* K2MnS2 [Ibam]: GGA-PBEsol lattice parameter a 6.787 Å, lattice parameter b 12.51 Å, length of lattice vector c 6.174 Å; vs measured: a = 6.932, b = 12.636, c = 6.179 Å (diffraction, on the paper's own axes)
* TiCrP [P-62m], As substituting for P (6-fold site), 16.7% As: r²SCAN lattice parameter a 6.401 Å, length of lattice vector c 3.272 Å, average distance from the impurity site to the 6 nearest atoms 2.372 Å, lattice volume change on a per-atom basis 1.939 %
* rhombohedral PtCoO2 [R-3m, no. 166]: r²SCAN lattice parameter a 2.824 Å, length of lattice vector c 17.84 Å, theoretical density 11.56 g/cc, average distance from each atom to its closest neighbor 1.924 Å, shortest interatomic contact 1.898 Å; vs measured: a = 2.82, c = 17.8 Å (delafossite)
* tetragonal NbAsO5 [P4/nmm, no. 129], Mo replacing As (Mo(As)), 1-in-4 replacement: r²SCAN (remark: doubtful) lattice parameter a 6.770 Å, length of lattice vector c 4.057 Å
* orthorhombic MgSiN2 [Pna21], B substituting for Si, 12.5% B: GGA-PBE lattice parameter a 5.281 Å, lattice parameter b 6.468 Å, length of lattice vector c 4.987 Å, average distance from the impurity site to the 4 nearest atoms 1.619 Å, lattice volume change on a per-atom basis -1.986 %
* trigonal Ga2AlN2As [P3m1, no. 156], O replacing N (O(N)) (next to 1 Al and 3 Ga), 12.5% O doping: GGA-PBEsol lattice parameter a 3.403 Å, length of lattice vector c 8.631 Å, average distance from the impurity site to the 4 nearest atoms 2.078 Å, lattice volume change on a per-atom basis 2.056 %
* MgMnTe2 [P-4m2], Ag substituting for Mn, 1 in 8: GGA-PBE lattice parameter a 4.515 Å, length of lattice vector c 6.417 Å, average distance from the impurity site to the 4 nearest atoms 2.807 Å, lattice volume change on a per-atom basis 0.165 %
* trigonal La3YO6 [P3m1, no. 156]: GGA-PBE lattice parameter a 3.882 Å, length of lattice vector c 12.23 Å
* InGaO3 II: GGA-PBEsol lattice parameter a 3.325 Å, length of lattice vector c 12.04 Å; vs measured: a = 3.31, c = 12.039 Å (database record of J. Inorg. Nucl. Chem. 30)
* tetragonal TiHfCN [P4/mmm, no. 123], W replacing Ti (W(Ti)), 1-in-8 replacement: GGA-PBE lattice parameter a 3.134 Å, length of lattice vector c 4.504 Å, average distance from the impurity site to the 6 nearest atoms 2.238 Å, lattice volume change on a per-atom basis -0.033 %
* rock-salt CsCl [Fm-3m, no. 225]: GGA-PBEsol lattice parameter a 6.888 Å, theoretical density 3.422 g/cc, average distance from each atom to its closest neighbor 3.444 Å, shortest interatomic contact 3.444 Å; vs measured: a = 7.11 Å (β (rock salt), above 730 K), density 3.23 g/cm³ (halite type, high-temperature phase)
* tetragonal WGeSi [I4mm, no. 107], Zn replacing Si (Zn(Si)), 1-in-9 replacement: GGA-PBEsol lattice parameter a 3.254 Å, length of lattice vector c 8.058 Å, average distance from the impurity site to the 10 nearest atoms 2.680 Å, lattice volume change on a per-atom basis 0.386 %